DFT results

orthorhombic SnC$_2$O$_6$ [No. 21] by GGA-PBE => computed smallest direct gap 2.131 eV
rhombohedral ordered Hf$_{0.6}$Zr$_{0.4}$N [No. 166] by PET-OMat-S (machine-learned potential) => shear modulus (Hill average) 133.1 GPa, Young's modulus (Hill average) 338.2 GPa, Poisson's ratio (Hill average) 0.271, longitudinal speed of sound in a polycrystal 6.190 km/s, transverse speed of sound in a polycrystal 3.471 km/s, elastic Debye temperature 504.5 K
rhombohedral GaIn$_2$LuO$_6$ [No. 146] by r2SCANh => computed band gap 3.85 eV
hexagonal ZnSe [No. 194] by WC => density of states within about 0.2 eV of the Fermi level 0.102 states/eV per atom
tetragonal LaSmSb$_2$Te$_2$ [No. 99] by PET-OMat-S (machine-learned potential) => bulk modulus 54 GPa
SnGeO4 [P-421m] by GGA-PBEsol => bulk modulus 205 GPa
trigonal Al$_3$Ga$_2$InN$_6$ [No. 156] by HSE06@PBE => computed band gap 2.36 eV
orthorhombic PdGd [No. 63] by LAK => computed band gap 0.00 eV
monoclinic Al$_4$GaBN$_6$ [No. 8], under an applied pressure of 9 GPa by HSE06@PBE => computed band gap 5.06 eV
monoclinic Y$_2$La$_4$O$_9$ [No. 12], under an applied pressure of 5 GPa by GGA-PBE => volume 15.2 Å³/atom
cubic ordered MgSe$_{0.75}$S$_{0.25}$ [No. 221], +3.6% shear deformation between [001] and [110] by rev-vdW-DF2 => energy relative to the unstrained cell 3.785 meV/atom, shear stress 1.709 GPa
Mg2SiO4 [Fd-3m] by GGA-PBEsol => volume 9.4 Å³/atom [experimental value: volume 9.36 Å³/atom (diffraction)]
rhombohedral ZrLi$_2$TeO$_6$ [No. 146] by revTPSS => computed smallest direct gap 3.564 eV
fluorite-type MgF$_2$ by GW (G0W0 from PBE) => computed band gap 10.29 eV [experimental value: MgF2 (P42/mnm): band gap 12.4 eV (reflectance)]
rhombohedral ordered Sc$_{0.8}$Al$_{0.2}$N [No. 166], biaxially strained by -2.4% in the (0001) plane by GGA-PBE => strain normal to the (0001) plane 0.947 %
PdNi3Ge4 [Pm], -2.25% uniaxial strain along [001] by SevenNet-0 (machine-learned potential) => energy relative to the unstrained cell 1.303 meV/atom, uniaxial stress, positive in tension -1.288 GPa
cubic PbCsCl$_3$ by r2SCAN+D3(BJ) => hole mass (harmonic mean over directions) 0.206 m_e
InAlN2 [Cm], +3.6% uniaxial strain along [010] by PET-OMAD-S+D3(BJ) (machine-learned potential) => volume 12.8 Å³/atom
Li3Fe3PtO8 [R-3m] by GGA-PBEsol (remark: not the ground state) => magnetic moment 0.96 μB/atom
wurtzite AlN by LAK => volume 10.5 Å³/atom [experimental value: volume 10.43 Å³/atom (diffraction)]
orthorhombic NiCo$_2$RuSi$_8$ [No. 65], +2% biaxial strain parallel to (001), zero out-of-plane strain by GGA-PBE => density of states within about 0.4 eV of the Fermi level 0.366 states/eV per atom
rhombohedral Fe$_3$Pd [No. 166] by WC => density of states within about 0.2 eV of the Fermi level 0.870 states/eV per atom, mean Fermi velocity 3.074 10⁵ m/s, spin polarisation near the Fermi level -65.71 %, largest spin moment on one atom 2.803 μB
cubic SnO$_2$ [No. 205], biaxially strained by -2% in the (111) plane by rigid-ion Morse (force field) => volume 10.8 Å³/atom [experimental value: unstrained SnO2 (P42/mnm): volume 11.91 Å³/atom (diffraction)]
monoclinic Al$_3$PAsSb [No. 8], in the unit cell of Ga$_3$PAsSb by GGA-PBEsol => mean distance to the nearest neighbour 2.424 Å, mean distance from the Al site to its 4 nearest neighbours 2.486 Å
Hf2TiMoSi4 [Pmmm], at 16 GPa by PW91 => density of states within about 0.2 eV of the Fermi level 0.572 states/eV per atom
triclinic CdMg$_3$Ge$_2$Si$_2$N$_8$ [No. 1], in the unit cell of Mg$_3$ZnGe$_2$Si$_2$N$_8$ by HSE06@PBE => computed smallest direct gap 4.369 eV
melilite-type ZnBa$_2$Ge$_2$O$_7$ by GGA-PBEsol => computed band gap 3.09 eV
hexagonal Cu$_2$AsCl [No. 187], under an applied pressure of 2 GPa by PBE+D3(BJ) => volume 18.7 Å³/atom
tetragonal Ba$_8$Sb$_4$OH$_2$ [No. 139] by r²SCAN => volume 34.4 Å³/atom
monoclinic NiIrTi$_2$Si$_2$ [No. 11], under uniaxial strain of +0.75% in the [001] direction by GGA-PBE (remark: doubtful: the average over energy may be far from the value at the Fermi level itself, and can even change the other way) => density of states within about 0.4 eV of the Fermi level 0.673 states/eV per atom
Ge2TiO6 [I4/mmm] by r²SCAN (remark: doubtful: it includes the strain energy of another functional's geometry) => formation energy -1.75 eV/atom
monoclinic ordered Ge$_{1.5}$Si$_{1.5}$N$_4$ [No. 6], +2.25% biaxial strain parallel to (001), zero out-of-plane strain by GLLB-SC => computed smallest direct gap 4.662 eV